Computed values

[AMSET without the carriers' screening of phonons (r²SCAN's bands fitted to HSE06's, with spin-orbit coupling)] hexagonal GST124 in No. 166, temperature: 600, bands: hse06, carriers: holes, doping: 19: POP share of the total hole scattering rate at 600 K (pure crystal) = 88 %, inverse hole lifetime due to polar phonons in the impurity-free crystal at 600 K = 60.8 per ps, AMSET electrical conductivity at 600 K for a hole concentration of 10¹⁹ cm⁻³ = 201 S/cm, Seebeck coefficient calculated with AMSET at 600 K and a hole concentration of 10¹⁹ cm⁻³ = 262 uV/K
[hybrid DFT (HSE06)] Sc2Te3 in Fddd: atomic volume = 30.1 Å3/atom [observed: volume = 29.41 Å³/atom (298 K, diffraction)]
[phonons at Γ and the response to a field (r²SCAN)] chalcopyrite ZnSiSb2, temperature: 600, bands: hse06, carriers: holes, doping: 19: static dielectric constant used in AMSET = 15.2, effective polar phonon energy = 26 meV
[DFT (r2SCAN)] monoclinic Hf2CaN3 in No. 12, (10-1) surface plane: E_surf = 1.30 J m-2
[r²SCANh] monoclinic Nb3TaK4O8F8 in No. 13: computed energy band gap = 3.82 eV
[r²SCAN+D4] orthorhombic Th2Te5 in No. 63: density = 8.20 g/cc, formation energy ΔEcp relative to the most competing phases = 111 meV/atom, density of states at the Fermi energy = 0.33 per eV per atom
[DFT (r2SCAN)] tetragonal Au3PdH in No. 129: density = 16.48 g/cc, formation energy ΔEcp relative to the most competing phases = 52 meV/atom, density of states at the Fermi energy = 0.22 per eV per atom
[DFT (r2SCAN)] NaPbMgInSe4 in Imma, (110) surface: E_surf = 0.29 J m-2
[anisotropic Eliashberg theory in r²SCAN] Zr8Tc in C2/m, spin-orbit: if heavy: anisotropic Eliashberg Tc with the r2SCAN functional (incl. SOC correction, if any) = 3.8 K
[DFT (r2SCAN)] tetragonal AlBe2CuS4 in No. 82: atomic volume = 16.3 Å3/atom
[DFT (r2SCAN)] MgGa2GeP4 in I-42m (remark: with a line 87% as strong at 342 cm⁻¹): position of the strongest infrared absorption line = 384 cm-1
[HSE06, without spin-orbit coupling] chalcopyrite copper aluminum disulfide, wavelength: 355, thickness: 2000, diameter: 80, bias: 5, gap: HSE06, bands: semilocal: computed bandgap of the photodiode absorber = 3.16 eV